rhombohedral Li2NbBiO6 (R-3, No. 148)
functional: PBEsol
B0: 127 GPa

ZrTiSi2 (Pmc21)
functional: r2SCAN
atomic volume: 16.3 A^3/atom

wurtzite CdTe(11-20), d_slab = 11.6 Å
functional: r2SCAN
remark: doubtful: it includes the strain energy of another functional's geometry
surface energy γ: 0.24 J m-2

orthorhombic SbSI (Pnma, No. 62), neutral interstitial S, supercell size: 24 atoms, reference: pure elements
functional: r2SCAN+rVV10
remark: doubtful: it includes the strain energy of another functional's geometry
E_form: 1.56 eV

trigonal HfSnS2Se2 (P3m1, No. 156), Ga atom occupying a Sn lattice site, 1-in-4 replacement
functional: HSE06
computed highest occupied to lowest unoccupied eigenvalue gap: 0.000 eV

Ag2O (P42/nnm), Pt substituting for Ag, under -0.8% of biaxial strain in the (001) plane, 1 in 16
functional: PBEsol
remark: doubtful
net magnetic moment of the simulation cell (spin only): 0.416 Bohr magnetons
maximum atom-resolved spin moment: 0.207 Bohr magnetons

trigonal GaAlNAs(11-20) (P3m1, No. 156), d_slab = 3.6 Å
functional: PBEsol+D3
conduction band minimum below the vacuum level: 3.26 eV

triclinic ordered Si0.5Ge0.5 (P1, No. 1), Al atom occupying a Si lattice site (site 3 of 6), 1-in-12 replacement
functional: PBE
ΔE_sub: 0.55 eV

orthorhombic TaMoS4 (Pmmn, No. 59), free-standing 2D crystal, 2 ML
functional: PBE
density of states N(E) averaged over approximately EF ± 0.2 eV: 0.422 states/eV per atom

Cd2InSbS4Br2 (Cm)
functional: HSE06@PBE
computed band-gap energy: 1.97 eV

high quartz (SiO2)
functional: PBEsol
atomic volume: 13.9 A^3/atom
experiment: volume 13.23 Å³/atom (diffraction)

trigonal ordered Hf0.5Zr0.5SSe (P-3m1, No. 164), Bi atom occupying a Hf lattice site, 1-in-4 replacement
functional: r2SCAN+D3(BJ)
a-axis lattice constant: 3.746 angstrom
cell length c: 11.93 angstrom
average distance from the dopant site to its 6 nearest neighbors: 2.713 angstrom
change in average atomic volume: 1.252 %

trigonal ordered ZnS0.5Se0.5 (P3m1, No. 156), In atom occupying a Zn lattice site (next to 1 S and 3 Se), 1-in-18 replacement
functional: r2SCAN
a-axis lattice constant: 3.921 angstrom
cell length c: 6.498 angstrom
average distance from the dopant site to its 4 nearest neighbors: 2.658 angstrom
change in average atomic volume: 2.447 %

GeCrTe3, neutral vacancy on the Te sublattice in a sheet, cell size N_atoms = 30
functional: PBEsol
remark: doubtful
ionisation energy: 5.06 eV

LaY2ScO6 (R3), neutral Sc-on-Y antisite (site 2 of 2), 40-atom cell, from the pure elements
functional: PET-MAD-S 1.6 (machine-learned potential)
E_form: -0.16 eV

monoclinic In3GaAsN3 (Pm, No. 6)
functional: PET-MAD-S 1.6 (machine-learned potential)
B0: 109 GPa

Sb4S5Se (P1), Ti substituting for Sb (site 2 of 4), 1 in 12
functional: LDA
remark: doubtful: it includes the strain energy of another functional's geometry
ΔE_sub: -2.66 eV

Ag2Cd (Immm), (010) surface, 8.3 Å film
functional: vdW-DF-cx
WF: 4.31 eV

orthorhombic Si2CGe(100) (Pmn21, No. 31), d_slab = 6.7 Å
functional: PBE
conduction band minimum below the vacuum level: 4.61 eV

orthorhombic TiVSi2 (Immm, No. 71)
functional: PET-OMat-S (machine-learned potential)
remark: without LO-TO splitting
maximum zone-center phonon frequency (no LO-TO splitting): 401 cm-1

orthorhombic TiNbO4 (Imm2, No. 44)
functional: revTPSS
remark: doubtful: it includes the strain energy of another functional's geometry
formation energy per atom: -2.66 eV atom⁻¹

rhombohedral ordered Si0.5Sn0.5 (R-3m, No. 166), neutral vacancy on the Si sublattice (next to 4 Sn), Si-rich limit, 32-atom supercell
functional: PBEsol
remark: doubtful
E_form: 1.24 eV

monoclinic BaThTe4(110) (C2/m, No. 12), d_slab = 17.1 Å
functional: r2SCAN
conduction band minimum below the vacuum level: 4.71 eV

tetragonal SrCa6Pb (P4/mmm, No. 123), neutral interstitial Pb, supercell size: 32 atoms, reference: pure elements
functional: PBEsol
E_form: -0.86 eV